First-principles data

crystal	space group	case	functional	remark	magnetic moment [μB/atom]	experiment
Ag2 O3 V1	P2₁/c, no. 14	-	r2SCAN	-	0.17	-
F8 Ni1 Rh2	P2₁/c, no. 14	-	r2SCAN	-	0.18	-
Co1 Ge2 Li2 O6	Fdd2, no. 43	-	PBE+U	-	0.27	-
CaGd2Cu13Tl2	R-3m	-	PBE+U	-	0.83	-
Ge2 Ni4 Sc1	P4₂/mnm, no. 136	-	PBE	-	0.00	-
CoNiIn2	P4/mmm	-0.8% biaxial strain in the (001) plane	PBEsol	-	0.16	-
Cd2 Mn1 S2 Se1	P3m1, no. 156	-	LDA	not the ground state	0.83	-
Co2Ni2SiGe	P3m1	-	WC	-	0.00	-
Mo3 Re1 S5 Se3	P3m1, no. 156	+0.8% biaxial strain in the (0001) plane	PBE	-	0.04	-
CdMnTi2O6	R3	+0.75% biaxial strain in the (0001) plane	LDA+U	-	0.50	-
Mg1 Mo2 O10 P2	P1, no. 1	-	PBE	-	0.27	-
half-Heusler DyNiSb	-	-	r2SCAN	-	1.66	-
Ir2CoAl3	C2/m	-1.2% uniaxial strain along [010]	PBE	-	0.04	-
CsMnSb	P4/nmm	-	PBE	-	0.00	-
iron telluride (FeTe)	Cmme, no. 67	-2.4% biaxial strain in the (001) plane	LDA	-	0.00	-
holmium diboride (HoB₂)	P6/mmm, no. 191	+2% biaxial strain in the (0001) plane, other dimensions held	r2SCAN	-	1.33	HoB2 (P6/mmm): net moment 3 μB/atom (in a field of 5 T, at 2 K, by magnetisation, on a single crystal)
MgCoO2	Pmc21	-2.25% biaxial strain in the (001) plane, other dimensions held	PBEsol	-	0.00	-
BaMoP2O8	C2/m	-	PBE	-	0.17	-
Co5 Fe4 Pt1	Cmmm, no. 65	+1% uniaxial strain along [001], other dimensions held	PBEsol	-	1.93	-
K2NiF4-type Sr₂MnO₄	-	-	r²SCAN+rVV10	-	0.00	-
Br1 N1 Ni2	P6̄m2, no. 187	at 10 GPa	LDA	-	0.00	-
Ni6AlGe	P4/mmm	+2.4% shear strain between [001] and [110]	PBE	-	0.11	-
Al2 Ge1 V1	P4/mmm, no. 123	-	PBE	-	0.33	-
Cr1 Mn3 O8	C2/m, no. 12	+1.6% uniaxial strain along [001], other dimensions held	optB88-vdW	-	0.09	-